According to DFT-PBE, sodium indate (R$\bar{3}$m) (remark: without LO-TO splitting) has a highest optical phonon frequency at Γ of 518 1/cm.
At the HSE06@PBE level, fluorite-type mercury difluoride shows a computed band gap of 2.96 eV.
At the DFT-PBEsol level, chalcopyrite magnesium silicon diphosphide (I$\bar{4}$2d) shows a V/N of 20.7 Å3/atom. Experiment gives it a volume of 20.65 Å³/atom (diffraction).
According to DFT-PBEsol, beta-YPS (C2/m) (under uniaxial strain of +1.5% in the [010] direction) has a V/N of 13.0 Å3/atom. Measurements on unstrained Y2Si2O7 (C2/m) find a volume of 12.92 Å³/atom (280 K, diffraction).
According to SevenNet-0 (machine-learned potential), WTaIrPt (Pmm2) (pressure: 8 GPa) has a V/N of 15.5 Å3/atom.
According to DFT-PBEsol, B$_{2}$AsPO$_{8}$ (I$\bar{4}$) (remark: doubtful) has a m$_{h}$* (harmonic average over directions) of 2.286 m_0.
According to DFT-PBEsol, Ti$_{3}$Co$_{3}$GeSi$_{2}$ (P$\bar{6}$2m) has a heat of formation of -0.79 eV atom⁻¹.
According to DFT-PBEsol, ordered Sc$_{0.5}$In$_{0.5}$N (R$\bar{3}$m) has an elastic constant C$_{13}$ of 101.8 GPa, an elastic constant C$_{33}$ of 358.8 GPa, an elastic constant C$_{44}$ of 85.78 GPa, a Poisson's ratio (Hill) of 0.263, a longitudinal acoustic velocity (polycrystalline average) of 7.220 km/s and a polycrystalline transverse sound velocity of 4.095 km/s.
At the vdW-DF-cx level, VMoSe$_{2}$Te$_{2}$ (P3m1) shows a total magnetic moment per atom of 0.14 Bohr magnetons per atom.
At the DFT-PBE level, TiTaNbC$_{3}$ (I4mm) (under uniaxial strain of +0.5% in the [110] direction) shows a V/N of 11.0 Å3/atom.
At the DFT-PBE level, ordered Mg$_{0.5}$Zn$_{0.5}$O (Cm) (Cm chemical order, 44% hetero-pairs) shows a heat of formation of -2.05 eV atom⁻¹.
At the HSE06@PBE level, skippenite (Bi$_{2}$Se$_{2}$Te) shows a computed minimum vertical band gap of 0.992 eV. In the lab, Bi2Se2Te (alloy, R-3m) shows a band gap of 0.25 eV (ARPES at 10-80 K).
According to DFT-PBEsol, La$_{2}$FeAlO$_{6}$ (P4/mmm) (remark: doubtful) has a highest spin magnetic moment among all atomic sites of 2.201 Bohr magnetons.
According to DFT-PBEsol, ordered Sn$_{0.4}$Si$_{0.6}$C (R3m) has a V/N of 12.5 Å3/atom.
At the CHGNet 0.3.0 (machine-learned potential) level, VWO$_{5}$ (I4mm) (remark: without LO-TO splitting) shows a highest optical phonon frequency at Γ of 1010 1/cm.
According to DFT-PBEsol, La2YLuO6 (Pm) (remark: doubtful) has an electron band mass of 0.67 m_0.
At the DFT-PBE level, NaLiNb2O6 (R3) (+1.5% biaxial strain in the (0001) plane) shows an out-of-plane strain ε$_{⊥}$ for the (0001) orientation of -0.707 %.
At the DFT-PBEsol level, MnTe (P63/mmc) (+2% biaxial strain in the (11-20) plane) shows a cell length a of 4.019 Å, a crystal density of 6.980 g/cm3, a nearest-neighbor distance averaged over all atoms of 2.781 Å, a minimum first-shell coordination distance d$_{min}$ of Mn of 2.781 Å and an out-of-plane strain ε$_{⊥}$ for the (11$\bar{2}$0) orientation of -1.232 %. Experimentally, unstrained MnTe (NiAs type, P63/mmc) has a = 4.12, c = 6.69 Å. Experimentally, unstrained MnTe (hexagonal, P63/mmc) has a density of 6.2 g/cm³.
At the DFT (LDA) level, cubic tungstia shows a V/N of 13.6 Å3/atom. Measurements on WO3 (P21/c) find a volume of 13.24 Å³/atom (diffraction).
According to HSEsol, gallium mononitride (P6$_{3}$/mmc) (pressure: 1.5 GPa) has a computed band gap of 2.29 eV. Measurements on GaN (P63mc) at ambient pressure find a band gap of 3.4 eV (bulk).
According to DFT-r2SCAN, TaTiRu$_{3}$Co$_{3}$ (P4mm) (biaxially strained by -1% in the (001) plane) has a density of electronic states g(E) within roughly 0.2 eV on either side of the Fermi level of 1.081 states/eV per atom, a ΔE vs. the undeformed cell of 2.818 meV atom⁻¹ and a mean in-plane stress (negative in compression) of -3.299 GPa.
According to vdW-DF, SrCaRu2O6 (I-42m) (at 12 GPa) (remark: doubtful) has a V/N of 11.7 Å3/atom.
At the DFT-PBE level, Fe$_{3}$CoPt$_{3}$Ni$_{5}$ (Pmm2) shows a heat of formation of -0.15 eV atom⁻¹.
According to DFT-r2SCAN, austenite (elemental iron) (remark: not the ground state; doubtful) has a V/N of 12.1 Å3/atom. Experiment gives it a volume of 11.89 Å³/atom (diffraction).
According to DFT-PBEsol, NaSr2SiI (P4mm) (+4.5% shear strain between [100] and [001]) has a nearest-neighbor distance averaged over all atoms of 3.018 Å, a minimum first-shell coordination distance d$_{min}$ of Sr of 3.059 Å and a maximum first-shell bond length around strontium of 3.428 Å.
At the WC level, Ba$_{2}$PbSb$_{2}$ (Cmc2$_{1}$) shows a computed minimum vertical band gap of 0.507 eV.
According to PET-MAD-S 1.6+D3(BJ) (machine-learned potential), Sb2SSeTe (R3m, No. 160) (+0.75% biaxial strain parallel to (0001)) has a ΔE vs. the undeformed cell of 0.682 meV atom⁻¹ and a mean in-plane stress (negative in compression) of 0.541 GPa.
At the DFT-PBEsol level, In2BAs3 (Imm2) shows a computed band gap of 0.00 eV.
At the DFT-r2SCAN level, ScLaAl2O6 (P-3m1) shows a frequency of the lowest Γ-point optical mode (negative values denote imaginary frequencies) of 109.8 1/cm.
According to DFT-PBE, HfZr$_{2}$Ti$_{3}$N$_{6}$ (P3m1) has a cell length a of 3.134 Å, a c-axis length of 15.26 Å, a crystal density of 7.528 g/cm3, a nearest-neighbor distance averaged over all atoms of 2.191 Å, a minimum first-shell coordination distance d$_{min}$ of Hf of 2.225 Å and a maximum first-shell bond length around hafnium of 2.225 Å.
At the GFN1-xTB (tight binding) level, Ti$_{5}$CN$_{4}$ (C2/m) shows a B$_{0}$ of 240 GPa.
At the DFT-PBEsol level, SrPbRu$_{2}$O$_{6}$ (I$\bar{4}$2m) (remark: doubtful: it includes the strain energy of another functional's geometry) shows a heat of formation of -1.45 eV atom⁻¹.